Calculated properties

Calculations on RuCu2Al3 (P-3m1) with vdW-DF-cx yield a density of states within about 0.2 eV of the Fermi level of 0.306 states/eV per atom.
Calculations on Sr2IrRhZn4 (Amm2) with HSE06 yield a density of states within about 0.2 eV of the Fermi level of 0.430 states/eV per atom.
Calculations on ZrTiTe4 (P2/m) (+2.4% biaxial strain in the (100) plane) with rev-vdW-DF2 (remark: doubtful: the average over energy may be far from the value at the Fermi level itself, and can even change the other way) yield a density of states within about 0.2 eV of the Fermi level of 0.385 states/eV per atom.
Calculations on Mo4Co3Ir (Pmm2) with r2SCAN yield a density of states within about 0.2 eV of the Fermi level of 0.900 states/eV per atom.
Calculations on UCu2Si2 (P4/nmm) (+3% biaxial strain parallel to (100)) with PBEsol+SOC yield a density of states within about 0.2 eV of the Fermi level of 1.484 states/eV per atom, a largest spin moment on one atom of 1.705 μB and a largest orbital moment on one atom, in size of 2.417 μB. In experiments on unstrained UCu2Si2 (I4/mmm), the ordered moment is 2 μB (for U, neutron powder diffraction).
With PBEsol, we obtain for Ag2Al (Cmmm) (uniaxially strained by +0.5% along [010]) a density of states within about 0.2 eV of the Fermi level of 0.259 states/eV per atom.
With r2SCAN, we obtain for Sr2Au3Ag4 (Fmmm) (uniaxially strained by -0.75% along [001]) a density of states within about 0.2 eV of the Fermi level of 0.332 states/eV per atom, an energy relative to the unstrained cell of 0.237 meV/atom and a uniaxial stress, positive in tension of -0.600 GPa.
Calculations on PdAu5Ag4 (Cmmm) with LDA yield a density of states within about 0.2 eV of the Fermi level of 0.272 states/eV per atom.
Calculations on Cd7Al3 (C2/m) with LDA (remark: doubtful: the k-mesh, or the interpolation on it, may be too coarse) yield a density of states within about 0.2 eV of the Fermi level of 0.342 states/eV per atom.
Calculations on Ni2Al3 (I4/mmm) with rev-vdW-DF2 yield a density of states within about 0.2 eV of the Fermi level of 0.271 states/eV per atom.
Calculations on CaCrBr6 (R-3) with LDA yield a density of states within about 0.2 eV of the Fermi level of 0.602 states/eV per atom, a spin polarisation near the Fermi level of 89.69 % and a largest spin moment on one atom of 2.348 μB.
Calculations on PtCuAl6 (P-6m2) with LDA yield a density of states within about 0.2 eV of the Fermi level of 0.447 states/eV per atom.